Computed values

At the revPBE level, AgCo (P6̄m2, #187) (ferromagnetic (101̄1) planes stacked antiferromagnetically) shows a cell volume per atom of 15.0 A^3/atom.
At the GGA-PBEsol level, AlGa₃N₂Sb₂ (Pmm2, #25) shows a cell volume per atom of 18.4 A^3/atom.
According to r²SCAN, In3ScN4 (Pm) has a ρ_calc of 6.025 g/cc, a nearest-neighbor distance averaged over all atoms of 2.134 Å, a unit-cell edge length a of 5.647 Å, a b lattice parameter of 3.548 Å, a lattice parameter c of 6.128 Å and a conventional-cell β of 90.03 deg.
At the LDA level, RuCuAl4 (Cmmm) (+2% biaxial strain in the (100) plane) shows an electronic DOS in a window of about ±0.2 eV centered on the Fermi energy of 0.297 states/eV per atom, an E(ε) − E(0) of 7.669 meV/atom and a mean in-plane normal stress in the tension-positive convention of 4.414 GPa.
At the LDA level, Al3InGaN5 (R3m) shows a cell volume per atom of 9.1 A^3/atom.
At the GGA-PBE level, Ni₃Sn (R3̄m, #166) (fixed Ni₃Fe cell) shows a nearest-neighbor distance averaged over all atoms of 2.431 Å and a mean distance between the tin site and the 12 closest atoms of 2.555 Å.
At the GGA-PBEsol level, Zr3Ag3Au2 (Pmm2) shows an electronic DOS in a window of about ±0.2 eV centered on the Fermi energy of 0.595 states/eV per atom.
According to GGA-PBEsol, HfMoS₅ (Pmn2₁, #31) has a cell volume per atom of 25.2 A^3/atom.
According to GGA-PBE, Al₃GaP₄ (P4̄3m, #215) (-0.75% [001] uniaxial strain) has a computed energy band gap of 1.59 eV.
At the revPBE+D3(BJ) level, AlBNSb (P6̄m2, #187) shows a formation energy per atom of 0.42 eV per atom.
According to LAK, As₃C₂Zr₅ (R3̄m, #166) (remark: doubtful: it includes the strain energy of another functional's geometry) has a formation energy per atom of -0.94 eV per atom.
According to GGA-PBE, GaN₂Sc (R3̄m, #166) (ε_biax = -0.5% in the (0001) plane) has an ε⊥ (normal to the (0001) plane) of 0.222 %.
At the GGA-PBEsol level, CuGaO2 (Pna21) (-0.5% biaxial strain in the (100) plane) shows a lowest ω_opt(Γ) (< 0 if imaginary) of 58.99 1/cm.
According to PBE+D3(BJ), a free-standing 2D crystal of GeSeSnTe (remark: doubtful) has a valence band maximum below the vacuum level of 4.29 eV.
According to PET-OMat-S (machine-learned potential), MoS₈Sn₂Ta (Pmm2, #25) (remark: doubtful: it includes the strain energy of another functional's geometry) has a formation energy per atom of -0.39 eV per atom.
In experiments on GeS2 (Fdd2), the volume is 24.82 Å³/atom (diffraction). At the PBE+D3(BJ) level, orthorhombic germanium(IV) sulfide (Fdd2, #43) shows a cell volume per atom of 25.1 A^3/atom.
According to LAK, BiCaMg₂P (P3m1, #156) has a cell volume per atom of 26.1 A^3/atom.
At the GFN1-xTB (tight binding) level, a free-standing 2D crystal of MoSe₄W (isotropic in-plane strain of +2%) (remark: without LO-TO splitting) shows a highest-frequency Γ mode without LO–TO splitting of 300 1/cm.
At the SevenNet-0 (machine-learned potential) level, Ge₂PdSi₂Ti₃ (Pm, #6) (remark: doubtful: it relaxed to a cell whose proportions differ from the given one's by over 8%) shows a lowest ω_opt(Γ) (< 0 if imaginary) of 100.3 1/cm.
At the PBE+U level, CoCsF₆Tl (Imma, #74) shows a unit-cell edge length a of 7.655 Å, a b lattice parameter of 8.078 Å and a lattice parameter c of 11.00 Å.
As measured, unstrained SnO2 (P42/mnm) has a volume of 11.91 Å³/atom (diffraction). At the PW91 level, rutile SnO2 (P42/mnm) (+3% biaxial strain in the (001) plane) shows a cell volume per atom of 13.5 A^3/atom.
According to GGA-PBE, CoCr₁₃P₆ (P3m1, #156) has a maximum local spin moment of 0.000 μ_B.
According to GGA-PBEsol, diindium pentatelluride (In₂Te₅) (I4/m, #87) has a CBM effective mass of 0.30 m0.
According to PET-OMat-S (machine-learned potential), β-NiZn (Pm-3m) (remark: without LO-TO splitting) has a highest-frequency Γ mode without LO–TO splitting of 238 1/cm.
At the GGA-PBE level, Ge₅NiPt₄ (P3m1, #156) shows a formation energy per atom of -0.32 eV per atom.
At the GGA-PBE level, LaSnAlTiO6 (F-43m) (-1% uniaxial strain along [111]) (remark: doubtful: the cell's symmetry or starting geometry may have kept it from a lower structure) shows a computed energy band gap of 1.97 eV.
According to GGA-PBE, Ni4GeSi (P-6m2) (at 3 GPa) has a cell volume per atom of 11.3 A^3/atom.
According to rev-vdW-DF2, Sn2Ge2Se3Te (Pm) (-0.8% uniaxial strain along [010]) has a computed lowest direct bandgap of 0.548 eV.
According to HSE06@PBE, BiTaF8 (Cmmm) (at 1.5 GPa) has a computed energy band gap of 4.98 eV.
At the GGA-PBE level, GeO₃Ti (Pm3̄m, #221) (remark: doubtful) shows a hole eff. mass (directional harmonic avg.) of 1.504 m0.
When unstrained LiInSe2 (Pna21) is measured, the band gap is 2.86 eV. According to r2SCAN+rVV10, LiInSe2 (Pna21) (-3% biaxial strain in the (010) plane, other dimensions held) has a computed lowest direct bandgap of 2.280 eV.
At the WC level, Al₂Ga₃Sb₅ (I4̄m2, #119) (remark: doubtful: the gap is so narrow that the bands may be inverted) shows a CBM effective mass of 0.02 m0.